[DFT (LDA)] Hg₅S₂Se₃ (Imm2, orthorhombic) (remark: doubtful: it includes the strain energy of another functional's geometry): heat of formation = -0.23 eV atom⁻¹
[revTPSS] HfMoP (P-62m): V/N = 15.4 Å3/atom
[DFT (LDA)] Mg₂HgZnTe₂Se₂ (Pmm2, orthorhombic): GH = 16.34 GPa, VRH-averaged elastic modulus E = 44.14 GPa, maximum phonon frequency at Γ (simulation cell) = 284.3 1/cm, energy relative to the composition-weighted average of Mg₂HgZnTe₄ and Mg₂HgZnSe₄ in their Pmm2 forms = 17.07 meV/atom, VRH Poisson's ratio = 0.351, polycrystalline longitudinal sound velocity = 3.620 km/s
[SG4] hafnium platinum oxide HfPtO₄ (I4₁md, tetragonal): CBM effective mass = 0.99 m_e
[MACE-MPA-0 (machine-learned potential)] intermetallic RuCoNiAl₃ (P4mm, tetragonal), (110) in-plane biaxial strain of +2%: elastic strain energy = 10.36 meV/atom, direction-averaged in-plane stress σip (positive for tension) = 6.327 GPa
[M05] Cd₃MgSe₃Te (P3m1, trigonal): calculated Eg = 2.64 eV
[SevenNet-0+D3(BJ) (machine-learned potential)] CsRbHgTe (F-43m): heat of formation = -0.73 eV atom⁻¹
[DFT-PBEsol] hafnium tantalum carbide HfTaC₂ (R-3m, rhombohedral): (ρλ)_ab = 10.38 10⁻¹⁶ Ω m², c-axis resistivity scaling figure of merit (ρ0λ) = 9.708 10⁻¹⁶ Ω m²
[DFT (r2SCAN)] chalcopyrite zinc tin nitride: lattice parameter a = 4.751 Å, c lattice constant = 9.584 Å, mass per unit volume = 6.512 g/cm^3, mean nearest-neighbour (NN) spacing = 2.059 Å, min. Zn–1NN distance = 2.055 Å, distance from zinc to the furthest atom in its first coordination sphere = 2.055 Å
[DFT-PBEsol] Ge₅C (P2₁, monoclinic), ε_[010] = +4.5%, uniaxial: DOS within ~0.4 eV of EF = 0.302 states/eV per atom
[hybrid DFT (HSE06)] chromium iridium nitride Cr₃IrN (Pm-3m, cubic): DOS within ~0.4 eV of EF = 0.843 states/eV per atom
[DFT (r2SCAN)] intermetallic TaNb₂Cr₂Mo (Cmmm, orthorhombic): V/N = 15.4 Å3/atom
[hybrid DFT (HSE06)] TaW2N3 (R32) (remark: doubtful: it includes the strain energy of another functional's geometry): energy relative to the composition-weighted average of WN and TaN in their P-6m2 forms = -4.846 meV/atom
[DFT-PBEsol] MgIn₂SiO₆ (R3, rhombohedral): directional harmonic mean hole mass ⟨1/mh*⟩⁻¹ = 4.079 m_e, GH = 90.16 GPa, VRH-averaged elastic modulus E = 227.2 GPa, elastic modulus C11 = 334.0 GPa, elastic modulus C12 = 139.4 GPa
[hybrid DFT (HSE06)] Na₂Al₂Po₃Te (Fmm2, orthorhombic): lattice parameter a = 6.971 Å, b lattice parameter = 11.92 Å, c lattice constant = 11.89 Å, mass per unit volume = 5.745 g/cm^3, mean nearest-neighbour (NN) spacing = 2.891 Å, mean nearest-neighbour (NN) distance of sodium for a coordination number of 10 = 3.548 Å
[DFT-PBEsol] cadmium carbodiimide (CdCN₂) (I-42d, tetragonal): incompressibility = 51 GPa
[AK13] sodium strontium cadmium chloride Na₂SrCdCl₆ (Fm-3m, cubic): directional harmonic mean hole mass ⟨1/mh*⟩⁻¹ = 1.241 m_e
[PET-OMAD-S (machine-learned potential)] Al₄AsSb₃ (P-4m2, tetragonal): incompressibility = 55 GPa
[DFT (r2SCAN)] lithium tantalum bismuth oxide Li₂TaBiO₆ (R3, rhombohedral): lowest zone-centre optic mode frequency (negative when imaginary) = 162.7 1/cm, average ε∞ = 5.293, polarization-averaged long-wavelength refractive index = 2.301, refractive index difference ne − no = 0.082
[rSCAN] TaAuZn2 (Fm-3m): V/N = 15.6 Å3/atom
[DFT (r2SCAN)] SrCuYS3 (Cmcm): heat of formation = -1.98 eV atom⁻¹
[hybrid DFT (HSE06)] intermetallic Pd₂AuIn₄ (C2/m, monoclinic): DOS within ~0.2 eV of EF = 0.344 states/eV per atom
[DFT (LDA)] chalcopyrite AgInS2 (I-42d), -1.5% biaxial strain in the (001) plane: elastic strain energy = 1.719 meV/atom, direction-averaged in-plane stress σip (positive for tension) = -0.792 GPa
[SG4] ZnHgSnGeP₄ (I-4, tetragonal): Debye temperature from elastic constants = 315.8 K
[r²SCAN+rVV10] rhombohedral graphite (C) (R-3m), -2.4% biaxial strain in the (0001) plane: lattice parameter a = 2.398 Å, c lattice constant = 9.966 Å, mass per unit volume = 2.410 g/cm^3, mean nearest-neighbour (NN) spacing = 1.385 Å, min. C–1NN distance = 1.385 Å, distance from carbon to the furthest atom in its first coordination sphere = 1.385 Å; vs expt.: unstrained C (3-layer polytype, R-3m): a = 2.456, c = 10.044 Å (powder, X-ray diffraction); unstrained C (phase not stated): density 3.5 g/cm³ (293 K, higher of two allotrope values)
[BEEF-vdW] Hg2SeTe (P3m1), +2.25% uniaxial strain along [1-100]: elastic strain energy = 1.370 meV/atom, longitudinal stress in uniaxial tension (+) or compression (−) = 0.607 GPa
[MACE-MPA-0 (machine-learned potential)] strontium hafnium lead oxide Sr₄HfPbO₈ (P2/m, monoclinic): heat of formation = -2.76 eV atom⁻¹
[DFT-PBEsol] La₂Cd₄Zn₂GaSn (C222, orthorhombic), with the lattice vectors of La₂Au₄Zn₂GaSn: lowest zone-centre optic mode frequency (negative when imaginary) = -30.11 1/cm
[DFT-PBEsol] intermetallic AuLiCu₂ (P4/mmm, tetragonal): Debye temperature from elastic constants = 295.2 K
[DFT (r2SCAN)] magnesium mercury sulfide MgHg₄S₅ (R3m, rhombohedral) (remark: doubtful: two programs disagree under PBEsol): c lattice constant = 50.76 Å
[MEAM (force field)] Mn3FeNi2 (P4/mmm), +3% biaxial strain in the (110) plane: elastic strain energy = 17.62 meV/atom, direction-averaged in-plane stress σip (positive for tension) = 7.485 GPa
[WC] intermetallic SrNi₂Zn₃ (P6/mmm, hexagonal): heat of formation = -0.24 eV atom⁻¹